* CoMnSi (space group P63/mmc): DFT-PBEsol formation energy from the elements -0.48 eV/atom
* galena (lead sulphide): WC K0 63 GPa [observed: bulk modulus 59.3 GPa (galena)]
* BeCu2S4Si (space group Amm2): PET-MAD-S 1.6 (machine-learned potential) cell volume per atom 16.7 Å^3/atom
* AsLiSSe (space group Pm): DFT-PBEsol formation energy from the elements -0.62 eV/atom
* Al2SSeTe (space group Cc): DFT-PBEsol cell volume per atom 27.9 Å^3/atom
* IrPtAl2 (space group R-3m), 4 + 4 superlattice: DFT-r2SCAN formation energy from the elements -1.01 eV/atom
* ScInN2 (space group P-421m), 2 + 2 superlattice: evGW@r²SCAN calculated electronic band gap 2.57 eV
* CeSnO4 (space group R-3m), 1 + 1 superlattice: PET-OMat-S (machine-learned potential) K0 169 GPa
* GeSiY (space group P6/mmm), 2/2 superlattice: DFT-HSE06 DOS within ~0.4 eV of EF 0.442 states/eV per atom
* SnSe2 (space group I-42d): DFT-HSE06 calculated electronic band gap 2.35 eV [observed: SnSe2 (P-3m1): band gap 1.0 eV]
* Pd3Ag2Sb (space group Cmmm): PBEsol+DMFT long-time d-shell moment in the paramagnet (maximum over sites) 0.015 μ_B, highest instantaneous on-site magnetic moment of the d electrons 0.651 μ_B, effective mass enhancement 1.020
* ordered AlSb0.5As0.5 (space group Cmmm), 3/3 superlattice: r²SCAN+D4 cell volume per atom 27.0 Å^3/atom
* Co2Al2SiGe (space group P4mm), 1 + 1 superlattice: PET-OMat-S (machine-learned potential) K0 135 GPa
* ordered Zr0.5Ti0.5Si2 (space group Amm2), 1/1 superlattice: DFT-PBEsol cell volume per atom 15.1 Å^3/atom
* NbS2Se2W (space group P3m1), 4/4 superlattice: GFN1-xTB (tight binding) cell volume per atom 17.4 Å^3/atom
* Ge2Nb2NiPt (space group Pmc21), 1/1 superlattice: DFT-PBEsol cell volume per atom 14.8 Å^3/atom
* TiAlB4 (space group P6/mmm), 1 + 1 superlattice: WC DOS within ~0.4 eV of EF 0.239 states/eV per atom
* AuNi2Pd2 (space group Pmmn), 2/2 superlattice: DFT-r2SCAN calculated electronic band gap 0.00 eV
* Nb2Ti (space group Cmcm): DFT-HSE06 formation energy from the elements 0.08 eV/atom
* Ga2Se2Te (space group I41md): DFT-HSE06 calculated electronic band gap 2.66 eV
* Ga2Mg2S5, 2D slab: MS0 (remark: doubtful: it includes the strain energy of another functional's geometry) formation energy from the elements -1.12 eV/atom
* NiSnSb2 (space group P3m1): DFT-r2SCAN lattice parameter a 4.145 Å, unit-cell parameter c 7.565 Å, mass density 6.211 g cm⁻³, average nearest-neighbor distance 2.567 Å, average distance from Sb to the nearest atom 2.487 Å
* AlFeIrTi (space group F-43m): DFT-r2SCAN formation energy from the elements -0.81 eV/atom
* Ge2Mn2Mo2TaV (space group P-4m2), 1/1 superlattice: DFT-r2SCAN (remark: doubtful) net spin moment 0.50 Bohr magnetons per atom
* antiperovskite Ca3OSn: DFT-HSE06 lattice parameter a 4.832 Å, mass density 3.751 g cm⁻³, average nearest-neighbor distance 2.616 Å, average distance between Sn and its 12 nearest neighbours 3.417 Å [observed: a = 4.827 Å (single crystal, 295 K, single-crystal X-ray diffraction)]
* HfInZr6 (space group P-6m2): WC (remark: doubtful: it includes the strain energy of another functional's geometry) formation energy from the elements -0.09 eV/atom
* Bi2PPbSbSnZn2 (space group P1), 1/1 superlattice: DFT-PBEsol average distance between Pb and its 4 nearest neighbours 2.889 Å
* ordered Ag2In0.5Ga0.5 (space group Amm2), 1/1 superlattice: DFT (LDA) (remark: doubtful: it includes the strain energy of another functional's geometry) formation energy from the elements -0.03 eV/atom
* AgMoRu4Ti2 (space group P4/mmm): PET-MAD-S 1.6 (machine-learned potential) K0 195 GPa
* BPd2 (space group I4/mcm): DFT-PBEsol formation energy from the elements -0.15 eV/atom
* MnRhCoAl (space group F-43m): DFT-HSE06 (remark: doubtful: it includes the strain energy of another functional's geometry) formation energy from the elements -0.63 eV/atom
* BiSbSe2Te2 (space group Cm), 1/1 superlattice: B1WC calculated electronic band gap 1.07 eV